Calculated properties

Crystal & Symmetry & System & experiment & Functional & Remark & Result \\
\hline
Ga$_{2}$Mg$_{4}$Sr & Cmmm & - & - & optB88-vdW & - & DOS near E$_{F}$ (about ±0.4 eV) 0.405 states/eV per atom \\
Ta2Nb2As5P3 & Cm & neutral P vacancy (next to 3 As, 3 Nb and 2 Ta), 36-atom cell, from the pure elements & - & r2SCAN & - & ΔE$_{f}$ 2.74 eV \\
(0 1 0) cation-ordered orthorhombic zinc titanium nitride surface & - & slab thickness = 6.5 Å & - & r2SCAN & - & E$_{surf}$ 1.79 J/m² \\
Mn3WO6 & R-3 & - & Mn3WO6 (Ni3TeO6-type, R3): ordered moment = 4.4 μB (for Mn, 5 K, neutron powder diffraction) & r²SCAN+rVV10 & not the ground state & largest local spin magnetic moment μ$_{spin}$ 4.487 Bohr magnetons; median optical excitation energy 4.873 eV \\
IrB3 & P63/mmc & (11-20) surface, 5.8 Å film & - & r²SCAN+SOC & doubtful & DOS near E$_{F}$ (about ±0.2 eV) 0.301 states/eV per atom \\
Al$_{6}$GaN$_{3}$P$_{4}$ & R3m & neutral Al monovacancy (site 1 of 6), 42-atom supercell, elemental reference states & - & r2SCAN & - & ΔE$_{f}$ 4.46 eV \\
Cu$_{3}$Mg$_{2}$P & P6$_{3}$/mmc & Au-for-Mg substitution, 1 in every 12 substituted & - & r²SCAN+D3(BJ) & - & substitutional energy 0.13 eV \\
PtZrHfSe$_{6}$ & P3m1 & neutral Pt on the Se site (site 5 of 6), 36-atom supercell, elemental reference states & - & PET-OMAD-S (machine-learned potential) & doubtful: it includes the strain energy of another functional's geometry & ΔE$_{f}$ 1.94 eV \\